Bi2AlTe2BrCl4 (C2/c): calculated and measured properties

Volume
- calculated, r²SCAN+rVV10: 29.84 Å³/atom
- calculated, r²SCAN+D4: 30.27 Å³/atom
- expt.: 29.36 Å³/atom (100 K, diffraction)